[DFT-HSE06] orthorhombic BiInS3 in Pnma, no. 62: calculated Eg = 2.36 eV; vs lab value: BiInS3 (Pnma): band gap 1.3 eV (film, 500 nm, optical absorption)
[DFT-HSE06] orthorhombic RbAgH2Br4 in I222, no. 23: volume = 29.5 Å^3/atom
[DFT-PBEsol] trigonal Sc3GaCN in P-3m1, no. 164, W substituting for Sc (W_Sc) (next to 3 C), 1 in every 18 substituted: DOS near EF (about ±0.4 eV) = 0.460 states/eV per atom
[r²SCAN+D3(BJ)] trigonal In8P5As3 in P3m1, no. 156, neutral missing In atom (V_In) (site 3 of 8), 48-atom cell, chemical potentials of the pure elements (remark: doubtful: it includes the strain energy of another functional's geometry): formation energy E_f = 4.05 eV
[DFT-PBEsol] (100)-oriented tetragonal Sc4Zr5 surface in I4/mmm, no. 139, slab thickness = 9.5 Å: DOS near EF (about ±0.2 eV) = 1.442 states/eV per atom
[SevenNet-l3i5 (machine-learned potential)] tetragonal TiNi2Si2 in I4/mmm, no. 139, neutral C in an interstitial position (C_i), 25-atom cell, chemical potentials of the pure elements: formation energy E_f = 1.85 eV
[M06] 6H-zinc(II) sulfide: calculated widest gap in the density of states around EF = 4.009 eV, calculated occupied-unoccupied gap = 4.009 eV; vs lab value: band gap 3.84 eV (6H)
[vdW-DF-cx] tetragonal Ta2Co in I4/mcm, no. 140, Pb substituting for Co (Pb_Co), 1 in every 8 substituted: DOS near EF (about ±0.4 eV) = 0.950 states/eV per atom
[DFT-PBEsol] Ga3BP4 in P-4m2, Hg substituting for Ga (site 2 of 2), 1 in 12 (remark: doubtful): total spin magnetic moment of the cell = 0.249 μ_B, largest atomic spin magnetic moment = 0.028 μ_B
[PET-OMAD-S (machine-learned potential)] tetragonal YScInAl in P4mm, no. 99, Cd substituting for In (Cd_In), 1 in every 8 substituted: substitution energy E_sub = 0.27 eV
[evGW0@PBEsol] cubic boron arsenide: calculated widest gap in the density of states around EF = 1.669 eV, calculated occupied-unoccupied gap = 1.669 eV; vs lab value: band gap 1.8 eV (approximate value)
[DFT-PBEsol] TiNbGe in P-62m, neutral Ge vacancy (6-fold site), 27-atom cell: DOS near EF (about ±0.4 eV) = 0.596 states/eV per atom
[r²SCAN+SOC] (010)-oriented monoclinic Y6C2N surface in C2/m, no. 12, slab thickness = 5.3 Å: DOS near EF (about ±0.2 eV) = 0.981 states/eV per atom
[SevenNet-l3i5 (machine-learned potential)] monoclinic CaMgO4 in P2_1/c, no. 14: GH = 39.51 GPa, E_Hill = 103.6 GPa, maximum phonon frequency at Γ (simulation cell) = 942.5 cm⁻¹, ΔH_mix relative to MgO2 (Pa-3) and CaO2 (Pa-3) = 5.573 meV atom⁻¹, Hill-averaged Poisson ratio = 0.311, longitudinal wave speed cL in a polycrystal = 6.808 km s⁻¹
[DFT (LDA)] rhombohedral ZrV3C4 in R-3m, no. 166, neutral missing C atom (Va_C) (next to 3 V and 3 Zr), simulation box of 32 atoms: DOS near EF (about ±0.4 eV) = 0.505 states/eV per atom
[mBEEF] triclinic Pt2GeSi2 in P-1, no. 2, neutral missing Pt atom (V_Pt) (9-fold site), 30-atom cell, chemical potentials of the pure elements (remark: doubtful: it includes the strain energy of another functional's geometry): formation energy E_f = 3.21 eV
[AM05] (10-10)-oriented hexagonal Mg3CuAl3Ge2 surface in P-62m, no. 189, slab thickness = 11.6 Å: calculated Eg = 0.00 eV
[DFT-HSE06] (101)-oriented tetragonal Hg2SiS4 surface in I-42m, no. 121, slab thickness = 5.0 Å: mean NN distance = 2.198 Å, separation of the film's two opposite outermost atomic planes = 3.448 Å, minimum distance between any two atoms = 2.109 Å
[HSE12] SrAuSbTe3 in P21/m, (010) surface, 8.8 Å film: calculated Eg = 1.59 eV
[BEEF-vdW] antifluorite potassium hexabromoiridate(IV), (111) slab, slab thickness = 17.6 Å (remark: doubtful: it includes the strain energy of another functional's geometry): E_surf = 0.13 J m⁻²
[PET-OMat-S (machine-learned potential)] rhombohedral BaMgZn2 in R-3m, no. 166: formation energy from the elements = -0.14 eV atom⁻¹
[vdW-DF3-opt1] (100)-oriented tetragonal K2HgGeSe4 surface in I-42m, no. 121, slab thickness = 4.0 Å: ionization energy = 5.39 eV
[DFT-HSE06] Bi2S2Se, As substituting for Se in a sheet, 1 in 7 (remark: doubtful: it includes the strain energy of another functional's geometry): substitution energy E_sub = 2.03 eV
[DFT-r2SCAN] trigonal SnGeSi in P-3m1, no. 164, neutral Si-on-Sn antisite (Si_Sn), simulation box of 24 atoms: mean radial shift ⟨Δr⟩ of the defect's first neighbours (negative if inward) = -0.164 Å, maximum host-atom displacement = 0.211 Å
[r²SCAN+D3(BJ)] Sc5C in R-3m, (11-20) surface, 9.8 Å film: electron work function = 3.08 eV
[DFT-r2SCAN] Al3Sc6InGa2N12 in P-1: hole eff. mass (directional harmonic avg.) = 0.651 m_0, ΔH_mix relative to AlSc2InN4 (P2/m) and AlSc2GaN4 (P2/m) = 7.138 meV atom⁻¹
[WC] monoclinic LiFeSiO4 in Pc, no. 7, neutral missing O atom (V_O) (site 3 of 4), simulation box of 28 atoms: total spin magnetic moment of the cell = 18 μ_B, largest atomic spin magnetic moment = 3.917 μ_B
[DFT-r2SCAN] (100)-oriented tetragonal FrNaH2 surface in P4/nmm, no. 129, slab thickness = 9.0 Å: calculated min. direct gap = 3.107 eV
[DFT-r2SCAN] trigonal W2Mo4C5Si in P3m1, no. 156, vanadium substituting for W (6-fold site), 16.7% V substitution: DOS near EF (about ±0.4 eV) = 0.346 states/eV per atom
[DFT-PBEsol] CaRuRhC2 in I-4m2, (100) surface, 14.8 Å film: DOS near EF (about ±0.2 eV) = 0.414 states/eV per atom
[DFT-r2SCAN] (001)-oriented orthorhombic VIr2Al8 surface in Immm, no. 71, slab thickness = 5.5 Å: E_surf = 2.14 J m⁻²
[DSH] rhombohedral nickel monoxide (NiO) in R-3m, no. 166, vanadium substituting for Ni, 1 in every 26 substituted: calculated widest gap in the density of states around EF = 3.528 eV, calculated occupied-unoccupied gap = 0.915 eV, total spin magnetic moment of the cell = 1 μ_B, largest atomic spin magnetic moment = 2.329 μ_B; vs lab value: undoped NiO (R-3m): band gap 4.0 eV (powder, O K-edge x-ray emission and absorption)